Simulation summary

HSE06 hybrid DFT run on NaLa₂FeO₆ (space group #148), Hᵢ⁰ center, 30-atom cell (remark: doubtful) finished: calculated widest gap near the Fermi level = 1.125 eV
HSE06 hybrid DFT run on Cs₂ZrBr₅I (space group #107), Rb_Cs center, 1 in 8 finished: calculated widest gap near the Fermi level = 3.333 eV, calculated gap between filled and empty levels = 3.333 eV
HSE06 hybrid DFT run on Bi₂Si₃O₉ (space group #176), Nb_Bi center, 1 in 4 finished: calculated widest gap near the Fermi level = 2.518 eV, calculated gap between filled and empty levels = 1.759 eV, net spin moment of the cell = 2 μB, largest spin moment on one atom = 1.476 μB
HSE06 hybrid DFT run on CsSn₂Br₅ (space group #69), V_Br⁰ center (4-fold site), 32-atom cell (remark: doubtful) finished: calculated widest gap near the Fermi level = 2.886 eV, net spin moment of the cell = 1 μB [experiment: undoped CsSn2Br5 (I4/mcm): band gap = 3.3 eV (powder, diffuse reflectance)]
DD-RSH-CAM run on In4Ga4S3Se5 (space group P3m1), neutral S-on-Se antisite (site 1 of 5), 48-atom cell finished: calculated widest gap near the Fermi level = 1.765 eV, calculated gap between filled and empty levels = 1.765 eV
HSE06 hybrid DFT run on ZnBi2MnO6 (space group R3), neutral Zn-on-Bi antisite (site 1 of 2), 30-atom cell finished: calculated widest gap near the Fermi level = 1.236 eV, calculated gap between filled and empty levels = 1.236 eV, net spin moment of the cell = 8 μB, largest spin moment on one atom = 2.804 μB
HSE06 hybrid DFT run on Cd₂HgSe₂Te (space group #156), S_Te center, 1 in 4 finished: calculated widest gap near the Fermi level = 0.584 eV, calculated gap between filled and empty levels = 0.584 eV
r2SCANh run on Mg2CdZnS4 (space group I-42m), Bi substituting for Cd, 1 in 4 (remark: doubtful) finished: calculated widest gap near the Fermi level = 1.307 eV, net spin moment of the cell = 0.500 μB, largest spin moment on one atom = 0.150 μB